DFT results

DFT (PBEsol) gives the sodium silver chloride NaAgCl2 (P4/mmm, #123) (+2.4% biaxial strain in the (110) plane) a ΔE vs. the undeformed cell of 4.485 meV atom⁻¹ and an avg. in-plane stress (+ = tension) of 1.464 GPa. DFT (PBE) gives the barium titanium tin oxide Ba2TiSnO6 (Pmm2, #25) (at 9 GPa) an atomic volume of 13.2 Å3/atom. DFT-LDA gives cadmoselite (CdSe) a lowest optical phonon frequency at Γ (imaginary shown as negative) of 24.03 1/cm. RPBE predicts that the lanthanum bismuth gallium oxide LaBiGa2O6 (R32, #155) has an E_f of -1.92 eV atom⁻¹. DFT (PBE) gives IrNi3Ge2Si2 (Pm, #6) (+3% biaxial strain in the (001) plane) an atomic volume of 14.0 Å3/atom. DFT-LDA gives ordered CuS0.5Se0.5 (P3m1, #156) (-1.5% biaxial strain in the (0001) plane) an atomic volume of 16.8 Å3/atom. MACE-MPA-0 (machine-learned potential) predicts that the lead titanium niobium oxide Pb2TiNbO6 (P4/mmm, #123) has a lowest optical phonon frequency at Γ (imaginary shown as negative) of -72.06 1/cm. HSE06@PBE gives Cs3RbCl4 (Cmmm) (+1% biaxial strain in the (001) plane) a calculated lowest direct bandgap of 6.125 eV. DFT (PBE) predicts that tetragonal ZrO2 (+1.5% biaxial strain in the (001) plane) has a lattice constant a of 3.677 angstrom, a cell parameter along the c axis of 5.250 angstrom, a density of 5.765 g cm⁻³, a mean nearest-neighbour (NN) spacing of 2.094 angstrom, a d_min(Zr–first shell) of 2.094 angstrom and a longest Zr–neighbour distance in the first coordination sphere of 2.094 angstrom. In the lab, unstrained ZrO2 (P42/nmc) shows a = 3.599, c = 5.159 Å (powder X-ray diffraction). In the lab, unstrained ZrO2 (tetragonal, P42/nmc) shows a density of 6.1 g/cm³ (high-temperature form). DFT (PBEsol) predicts that Li6NBr3 (Fm-3m, #225) has an atomic volume of 17.5 Å3/atom. Measurements on it find a volume of 17.59 Å³/atom (diffraction). HSE06@PBE predicts that SnGeSi4N8 (Pm, #6) (-2.4% uniaxial strain along [100]) has a calculated lowest direct bandgap of 4.187 eV. GW (G0W0 from LDA) predicts that ordered Sn0.5Si0.5O2 (Cmmm, #65) has a calculated band gap of 3.84 eV. MACE-MPA-0 (machine-learned potential) predicts that the lead titanium ruthenium oxide Pb2TiRuO6 (P4/mmm, #123) has an E_f of -1.76 eV atom⁻¹. DFT (PBEsol) predicts that HfTaGeO6 (Imm2, #44) (at 15 GPa) has a calculated band gap of 0.00 eV. DFT (PBE) gives HfTeO4 (Cmmm, #65) (remark: doubtful) an atomic volume of 13.7 Å3/atom. MACE-MPA-0 (machine-learned potential) gives the hafnium niobium nitride Hf3Nb5N8 (Fmm2, #42) a lowest optical phonon frequency at Γ (imaginary shown as negative) of 96.17 1/cm. WC gives the tin scandium selenide SnSc2Se4 (I-4m2, #119) (remark: doubtful: the gap is so narrow that the bands may be crossed or inverted) a calculated lowest direct bandgap of 0.852 eV. DFT (PBE) gives the Cu-Zn compound Cu7Zn (P2/m, #10) an atomic volume of 12.3 Å3/atom. DFT (PBE) gives Au (Fm-3m) a density of states within about 0.2 eV of the Fermi energy of 0.285 states/eV per atom, an avg. Fermi velocity v_F of 13.64 10⁵ m/s, an isotropic shear modulus μ (Hill approximation) of 19.56 GPa, a Young's modulus E in the Hill approximation of 56.08 GPa, an elastic stiffness c11 of 148.5 GPa and an elastic stiffness c12 of 136.4 GPa. When it is measured, the shear modulus is 28 GPa (fcc, 293 K), the Young's modulus is 79 GPa (fcc, 293 K, annealed), the C11 is 192.5 GPa (single crystal) and the C12 is 157 GPa (fcc). PBE0@PBE gives cubic BaZrO3 (+1.6% uniaxial strain along [111]) a calculated band gap of 5.70 eV. When unstrained BaZrO3 (Pm-3m) is measured, the band gap is 4.97 eV (powder, 295 K, diffuse reflectance). DFT (PBEsol) gives GaAl2PAs2 (P3m1, #156) (at 4.5 GPa) (remark: without LO-TO splitting) an ω_max(Γ) of 441 1/cm. DFT (PBEsol) gives the Ti-Zn compound Ti3Zn (Pmm2, #25) (-1.5% biaxial strain in the (001) plane) a density of states within about 0.2 eV of the Fermi energy of 1.061 states/eV per atom, an avg. Fermi velocity v_F of 1.578 10⁵ m/s, a ΔE vs. the undeformed cell of 5.595 meV atom⁻¹ and an avg. in-plane stress (+ = tension) of -2.989 GPa. GFN1-xTB (tight binding) gives the niobium titanium carbide NbTi3C4 (R-3m, #166) (+1% biaxial strain in the (0001) plane) a ΔE vs. the undeformed cell of 2.889 meV atom⁻¹ and an avg. in-plane stress (+ = tension) of 4.573 GPa. DFT (PBEsol) gives MoP (P63/mmc) (+3% biaxial strain in the (0001) plane, other dimensions held) a mean nearest-neighbour (NN) spacing of 2.483 angstrom, a d_min(Mo–first shell) of 2.483 angstrom and a longest Mo–neighbour distance in the first coordination sphere of 2.483 angstrom.